Computed values

With r2SCAN+rVV10, we obtain for Li4CdTe3 (C2221) an elastic shear modulus of 16 GPa and a Young modulus of 40 GPa. With HSE, we obtain for zircon-type YCrO4 a volume of 13.1 Å³ per atom. Experiment gives YCrO4 (I41/amd) a volume of 13.17 Å³/atom (diffraction). With r²SCAN, we obtain for the (0001) surface of Zr2TaC2Sb2 (R-3m) a vacuum work function of 4.76 eV. With HSE, we obtain for K2SbAsF10 (P-1) a calculated electronic band gap of 5.05 eV. Calculations on Zn3Ga10Ge3P16 (P-43n) with r²SCAN yield a net magnetization of 0.00 Bohr magnetons per atom. Calculations on La7PmBi7IO32 (P1) (spin-paired calculation) with r²SCAN yield a ρ of 7.53 g/cm^3. With r2SCAN+rVV10, we obtain for BiSc5Te4 (Immm) a bulk modulus B0 of 69 GPa. Calculations on Ti4Sn14IrTaO40 (P-1) with G0W0 with spin-orbit coupling yield a calculated electronic band gap of 2.13 eV. Calculations on the (112) surface plane of HoPdGa2 (Cmcm) with r²SCAN yield a surface energy σ of 1.35 J/m2. With r²SCAN, we obtain for Ga15RuN16 (Cm) a volume of 11.5 Å³ per atom. With r2SCAN+rVV10, we obtain for Ac2MgHfS6 (P21/c) a bulk modulus B0 of 77 GPa. With GGA-PBEsol, we obtain for KNaLa4Ge2Te3 (P3m1) a volume of 32.7 Å³ per atom. With r²SCAN, we obtain for SrZn3Al2 (Cmmm) a formation energy per atom of -0.25 eV/atom. With r²SCAN, we obtain for PdAl2Se3 (Cc) a formation energy per atom of -0.72 eV/atom. With r²SCAN, we obtain for MnFe4Co6Si (Immm) a net magnetization of 2.07 Bohr magnetons per atom. Calculations on TlBa2Nb3O10 (Amm2) with r²SCAN yield a volume of 15.4 Å³ per atom. With r²SCAN, we obtain for PbMg3Ti4O12 (R-3) a formation energy per atom of -3.06 eV/atom. With r²SCAN, we obtain for CaLa3Hf2Ru2O12 (P1) a formation energy per atom of -3.04 eV/atom. With r2SCAN+U, we obtain for the (0001) surface plane of HfVO3 (R-3) a surface energy σ of 1.23 J/m2. Calculations on CaI2 (P-3m1) with r2SCAN+rVV10 yield a volume of 40.2 Å³ per atom. Calculations on Zn29In2O32 (Amm2) with r²SCAN yield a net magnetization of 0.00 Bohr magnetons per atom. With r²SCAN, we obtain for V7O8 (I-42m) a volume of 9.9 Å³ per atom. With GGA-PBEsol, we obtain for the (331) surface plane of half-Heusler TaCoSn (spin-paired calculation) (remark: may be polar) a surface energy σ of 2.57 J/m2. Calculations on TiRuOsAl (F-43m) with r²SCAN yield a volume of 14.0 Å³ per atom. Calculations on Zr4As5 (P-3m1) with r²SCAN yield a formation energy per atom of -1.10 eV/atom. With r²SCAN, we obtain for Mn3B4 (Immm) an E(lowest collinear) − E(noncollinear) of 0.0 meV per magnetic atom, a noncollinear stabilization energy with the crystal structure held fixed of 0.0 meV per magnetic atom, an E(lowest coplanar or collinear) − E(noncoplanar) of 0.0 meV per magnetic atom, a stabilisation energy of the lowest-energy order found (collinear or non-collinear) with respect to the candidate's own magnetic order of 0.0 meV per magnetic atom, a net moment per magnetic atom from an unconstrained noncollinear calculation of 2.35 μ_B and a magnetization allowing for noncollinear spins of 1.44 T. With r2SCAN+U, we obtain for SrNiO3 (P63cm) a formation energy per atom of -1.87 eV/atom. With r²SCAN, we obtain for the (20-1) surface plane of Ca2Sc5O9 (C2/m) a surface energy σ of 1.51 J/m2. Calculations on ZnGe2O5 (P21/c) with r²SCAN yield a net magnetization of 0.00 Bohr magnetons per atom. Calculations on InBS3 (R-3) with r2SCAN+rVV10 yield a bulk modulus B0 of 40 GPa. With r2SCANh, we obtain for Zn8Al8BiAs7S8 (Cm) a net magnetization of 0.00 Bohr magnetons per atom. Calculations on CsLaSi2Te2O12 (P-3) with HSE yield a calculated electronic band gap of 5.45 eV.